Formula; Symmetry; Case; Theory; Remark; Theoretical E_g [eV]; experiment
Pt₃Sr₂Zn₆(101̄0) surface; #189; 13.3 Å thick layer; r²SCAN+SOC; -; 0.0; -
Y2PTe; P63/mmc; -; DFT-HSE06; -; 0.0; -
HfRhNiZn; I-4m2; (100) surface, 4.0 Å film; DFT-PBEsol; -; 0.0; -
Ge₄Ta₃Zr₂(010) surface; #14; 10.4 Å thick layer; HSEsol; -; 0.0; -
TiPt8; -; (100) film, about 8 Å thick, with Pd for the outermost Pt; DFT-PBEsol; -; 0.0; -
Co₄Pd(112̄0) surface; #166; 8.9 Å thick layer; DFT-HSE06; -; 0.0; -
AsNZr₂; -; (110) thin film, ~8 Å slab cut parallel to the {100} planes of the cubic parent structure; rev-vdW-DF2; -; 0.0; -
RuTiV₂(110) surface; #216; 8.5 Å thick layer; DFT-PBEsol; -; 0.0; -
InNa₅O₄(001) surface; #59; 10.9 Å thick layer; DFT-r2SCAN; -; 1.6; -
PtZn₃(100) surface; #139; 9.3 Å thick layer; DFT-HSE06; -; 0.0; -
Au₅CaLa₄; -; (110) thin film, ~10 Å slab cut parallel to the {110} planes of the cubic parent structure; DFT-HSE06; -; 0.0; -
Ir2As2TeSe; P21; -; MS2; -; 0.9; -
FeTi2Si2; P4/mbm; (100) surface, 6.0 Å film; DFT-r2SCAN; doubtful; 0.0; -
Zr3Fe2Cu; P4/mmm; -; mBEEF; -; 0.0; -
Br₅Na₃Tl₂(100) surface; #12; 6.3 Å thick layer; DFT-r2SCAN; -; 3.6; -
ZnCdSi2As4; I-4; -; DD-RSH-CAM; -; 1.6; -
S₃SeW₂; #7; 2D form, 2-layer; DFT-PBEsol; -; 1.3; -
MgPd₆Zn₅(010) surface; #65; 6.1 Å thick layer; DFT-HSE06; -; 0.0; -
CuNb₂Ti(110) surface; #99; 6.9 Å thick layer; r²SCAN+rVV10; -; 0.0; -
F₆RbRu; -; (112̄0) thin film, thickness ~8 Å, Cl replacing the outermost F atoms; DFT-r2SCAN; -; 1.4; -
W3MoCr2; P4/mmm; -; HSEsol; -; 0.0; -
Ca₂InZn₃(010) surface; #8; 9.1 Å thick layer; optPBE-vdW; -; 0.0; -
Nb2Se3; P3m1; sheet, 1 layer; r²SCAN+D3(BJ); -; 0.0; bulk Nb2Se3 (P21/m): band gap = 0 eV (a metal, no gap)
CdI2-type Te₂Ti; -; -; HSEsol; -; 0.0; band gap = 0 eV (metallic, no gap)